Calculated properties

r2SCAN, quasi-harmonic to first order predicts that YWB4 (Pbam) has a mean linear thermal expansion at 300 K by r2SCAN of 5.1 10⁻⁶/K, a mean linear thermal expansion from 300 to 1000 K by r2SCAN of 6.7 10⁻⁶/K, a mean Grüneisen parameter at 300 K by r2SCAN of 1.33 and a thermal pressure coefficient at 300 K by r2SCAN of 3.40 MPa/K. r2SCAN, quasi-harmonic to first order predicts that face-centered cubic Th has a mean linear thermal expansion at 300 K by r2SCAN of 12.0 10⁻⁶/K, a mean linear thermal expansion from 300 to 1000 K by r2SCAN of 12.6 10⁻⁶/K, a mean Grüneisen parameter at 300 K by r2SCAN of 1.47 and a thermal pressure coefficient at 300 K by r2SCAN of 1.94 MPa/K. When it is measured, the linear thermal expansion coefficient is 12.5 10⁻⁶/K (α (fcc)) and the Grüneisen parameter is 1.3. r2SCAN, quasi-harmonic to first order gives Cu2ScO4 (C2/c) a mean linear thermal expansion at 300 K by r2SCAN of 8.0 10⁻⁶/K, a mean linear thermal expansion from 300 to 1000 K by r2SCAN of 9.5 10⁻⁶/K, a mean Grüneisen parameter at 300 K by r2SCAN of 1.36 and a thermal pressure coefficient at 300 K by r2SCAN of 4.31 MPa/K. r2SCAN, quasi-harmonic to first order gives CrSi2-type NbGe$_{2}$ a mean linear thermal expansion at 300 K by r2SCAN of 9.6 10⁻⁶/K, a mean linear thermal expansion from 300 to 1000 K by r2SCAN of 10.1 10⁻⁶/K, a mean Grüneisen parameter at 300 K by r2SCAN of 1.78 and a thermal pressure coefficient at 300 K by r2SCAN of 4.32 MPa/K. r2SCAN+rVV10, quasi-harmonic to first order gives BaLa2O4 (Fd-3m) a mean linear thermal expansion at 300 K by r2SCAN of 6.4 10⁻⁶/K, a mean linear thermal expansion from 300 to 1000 K by r2SCAN of 7.2 10⁻⁶/K, a mean Grüneisen parameter at 300 K by r2SCAN of 1.02 and a thermal pressure coefficient at 300 K by r2SCAN of 1.81 MPa/K. r2SCAN, quasi-harmonic to first order predicts that NaHoGeO4 (Pnma) has a mean linear thermal expansion at 300 K by r2SCAN of 8.5 10⁻⁶/K, a mean linear thermal expansion from 300 to 1000 K by r2SCAN of 9.8 10⁻⁶/K, a mean Grüneisen parameter at 300 K by r2SCAN of 1.06 and a thermal pressure coefficient at 300 K by r2SCAN of 2.48 MPa/K. r2SCAN, quasi-harmonic to first order predicts that tetragonal ScZrN$_{2}$ (scandium zirconium nitride) (No. 123) has a mean linear thermal expansion at 300 K by r2SCAN of 6.6 10⁻⁶/K, a mean linear thermal expansion from 300 to 1000 K by r2SCAN of 7.9 10⁻⁶/K, a mean Grüneisen parameter at 300 K by r2SCAN of 1.70 and a thermal pressure coefficient at 300 K by r2SCAN of 4.64 MPa/K. r2SCAN, quasi-harmonic to first order gives tetragonal Zn$_{2}$TiO$_{4}$ a mean linear thermal expansion at 300 K by r2SCAN of 8.5 10⁻⁶/K, a mean linear thermal expansion from 300 to 1000 K by r2SCAN of 10.0 10⁻⁶/K, a mean Grüneisen parameter at 300 K by r2SCAN of 1.49 and a thermal pressure coefficient at 300 K by r2SCAN of 4.47 MPa/K. Experimentally, Zn2TiO4 (alloy, Fd-3m) has a linear thermal expansion coefficient of 11.7 10⁻⁶/K (293 to 1298 K, high-temperature powder XRD). r2SCAN+rVV10, quasi-harmonic to first order gives tetragonal Dy$_{2}$NiSb$_{4}$ (dysprosium nickel antimonide) (No. 115) a mean linear thermal expansion at 300 K by r2SCAN of 11.3 10⁻⁶/K, a mean linear thermal expansion from 300 to 1000 K by r2SCAN of 11.6 10⁻⁶/K, a mean Grüneisen parameter at 300 K by r2SCAN of 1.59 and a thermal pressure coefficient at 300 K by r2SCAN of 2.64 MPa/K. r2SCAN, quasi-harmonic to first order gives LiZr4N5 (I4/m) a mean linear thermal expansion at 300 K by r2SCAN of 7.5 10⁻⁶/K, a mean linear thermal expansion from 300 to 1000 K by r2SCAN of 8.8 10⁻⁶/K, a mean Grüneisen parameter at 300 K by r2SCAN of 1.80 and a thermal pressure coefficient at 300 K by r2SCAN of 5.04 MPa/K. r2SCAN+rVV10, quasi-harmonic to first order gives rhombohedral Bi$_{6}$WO$_{12}$ (bismuth tungsten oxide) (No. 148) a mean linear thermal expansion at 300 K by r2SCAN of 8.5 10⁻⁶/K, a mean linear thermal expansion from 300 to 1000 K by r2SCAN of 8.8 10⁻⁶/K, a mean Grüneisen parameter at 300 K by r2SCAN of 0.89, a thermal pressure coefficient at 300 K by r2SCAN of 2.03 MPa/K, a thermal expansion along a at 300 K by r2SCAN of 6.2 10⁻⁶/K and a thermal expansion along b at 300 K by r2SCAN of 6.2 10⁻⁶/K. r2SCAN+rVV10, quasi-harmonic to first order predicts that tetragonal GaSn$_{2}$Bi intermetallic (No. 122) has a mean linear thermal expansion at 300 K by r2SCAN of 6.0 10⁻⁶/K, a mean linear thermal expansion from 300 to 1000 K by r2SCAN of 6.4 10⁻⁶/K, a mean Grüneisen parameter at 300 K by r2SCAN of 0.65 and a thermal pressure coefficient at 300 K by r2SCAN of 0.78 MPa/K. r2SCAN, quasi-harmonic to first order predicts that tetragonal ZrTaN (zirconium tantalum nitride) (No. 129) has a mean linear thermal expansion at 300 K by r2SCAN of 5.4 10⁻⁶/K, a mean linear thermal expansion from 300 to 1000 K by r2SCAN of 6.0 10⁻⁶/K, a mean Grüneisen parameter at 300 K by r2SCAN of 1.43 and a thermal pressure coefficient at 300 K by r2SCAN of 3.52 MPa/K. r2SCAN, quasi-harmonic to first order predicts that tetragonal Ta$_{5}$Sb$_{4}$ (tantalum antimonide) (No. 87) has a mean linear thermal expansion at 300 K by r2SCAN of 8.5 10⁻⁶/K, a mean linear thermal expansion from 300 to 1000 K by r2SCAN of 8.9 10⁻⁶/K, a mean Grüneisen parameter at 300 K by r2SCAN of 1.44 and a thermal pressure coefficient at 300 K by r2SCAN of 2.75 MPa/K. r2SCAN, quasi-harmonic to first order predicts that monoclinic YZr$_{3}$N$_{4}$ (yttrium zirconium nitride) (No. 12) has a mean linear thermal expansion at 300 K by r2SCAN of 6.9 10⁻⁶/K, a mean linear thermal expansion from 300 to 1000 K by r2SCAN of 8.1 10⁻⁶/K, a mean Grüneisen parameter at 300 K by r2SCAN of 1.80 and a thermal pressure coefficient at 300 K by r2SCAN of 4.79 MPa/K. r2SCAN, quasi-harmonic to first order predicts that orthorhombic Y$_{2}$MoO$_{6}$ (yttrium molybdenum oxide) (No. 19) has a mean linear thermal expansion at 300 K by r2SCAN of 9.0 10⁻⁶/K, a mean linear thermal expansion from 300 to 1000 K by r2SCAN of 10.2 10⁻⁶/K, a mean Grüneisen parameter at 300 K by r2SCAN of 1.45 and a thermal pressure coefficient at 300 K by r2SCAN of 3.54 MPa/K. r2SCAN, quasi-harmonic to first order gives rock-salt TiN (Fm-3m) a mean linear thermal expansion at 300 K by r2SCAN of 7.0 10⁻⁶/K, a mean linear thermal expansion from 300 to 1000 K by r2SCAN of 8.6 10⁻⁶/K, a mean Grüneisen parameter at 300 K by r2SCAN of 1.85 and a thermal pressure coefficient at 300 K by r2SCAN of 6.02 MPa/K. Experimentally, it has a linear thermal expansion coefficient of 9.3 10⁻⁶/K (293 to 1273 K). r2SCAN+rVV10, quasi-harmonic to first order predicts that orthorhombic Y$_{2}$SbSe (No. 59) has a mean linear thermal expansion at 300 K by r2SCAN of 11.5 10⁻⁶/K, a mean linear thermal expansion from 300 to 1000 K by r2SCAN of 11.9 10⁻⁶/K, a mean Grüneisen parameter at 300 K by r2SCAN of 1.66 and a thermal pressure coefficient at 300 K by r2SCAN of 2.50 MPa/K. r2SCAN, quasi-harmonic to first order gives cubic ZrN a mean linear thermal expansion at 300 K by r2SCAN of 6.7 10⁻⁶/K, a mean linear thermal expansion from 300 to 1000 K by r2SCAN of 7.9 10⁻⁶/K, a mean Grüneisen parameter at 300 K by r2SCAN of 1.87 and a thermal pressure coefficient at 300 K by r2SCAN of 5.18 MPa/K. In experiments on it, the linear thermal expansion coefficient is 7 10⁻⁶/K (ceramic). r2SCAN, quasi-harmonic to first order predicts that tetragonal Ag$_{16}$InB$_{15}$Se$_{32}$ (No. 82) has a mean linear thermal expansion at 300 K by r2SCAN of 7.0 10⁻⁶/K, a mean linear thermal expansion from 300 to 1000 K by r2SCAN of 8.1 10⁻⁶/K, a mean Grüneisen parameter at 300 K by r2SCAN of 0.81 and a thermal pressure coefficient at 300 K by r2SCAN of 1.49 MPa/K. r2SCAN+rVV10, quasi-harmonic to first order predicts that ZrTiTe4 (P2/m) has a mean linear thermal expansion at 300 K by r2SCAN of 16.6 10⁻⁶/K, a mean linear thermal expansion from 300 to 1000 K by r2SCAN of 16.7 10⁻⁶/K, a mean Grüneisen parameter at 300 K by r2SCAN of 0.94 and a thermal pressure coefficient at 300 K by r2SCAN of 1.29 MPa/K. r2SCAN, quasi-harmonic to first order predicts that hexagonal GaTi$_{3}$N$_{2}$ (gallium titanium nitride) (No. 194) has a mean linear thermal expansion at 300 K by r2SCAN of 8.0 10⁻⁶/K, a mean linear thermal expansion from 300 to 1000 K by r2SCAN of 9.3 10⁻⁶/K, a mean Grüneisen parameter at 300 K by r2SCAN of 1.62 and a thermal pressure coefficient at 300 K by r2SCAN of 4.56 MPa/K. r2SCAN, quasi-harmonic to first order predicts that orthorhombic BiSc$_{3}$Te$_{2}$ (bismuth scandium telluride) (No. 71) has a mean linear thermal expansion at 300 K by r2SCAN of 14.3 10⁻⁶/K, a mean linear thermal expansion from 300 to 1000 K by r2SCAN of 15.0 10⁻⁶/K, a mean Grüneisen parameter at 300 K by r2SCAN of 1.75 and a thermal pressure coefficient at 300 K by r2SCAN of 2.72 MPa/K. r2SCAN, quasi-harmonic to first order predicts that Zn$_{2}$SiO$_{4}$-III (No. 62) has a mean linear thermal expansion at 300 K by r2SCAN of 2.3 10⁻⁶/K, a mean linear thermal expansion from 300 to 1000 K by r2SCAN of 3.7 10⁻⁶/K, a mean Grüneisen parameter at 300 K by r2SCAN of 0.26 and a thermal pressure coefficient at 300 K by r2SCAN of 0.60 MPa/K. As measured, Zn2SiO4 (R-3) has a linear thermal expansion coefficient of 3.2 10⁻⁶/K (ceramic, 293 to 1273 K). As measured, Zn2SiO4 (willemite, R-3) has a Grüneisen parameter of 0.52 (high-temperature limit, thermal expansion).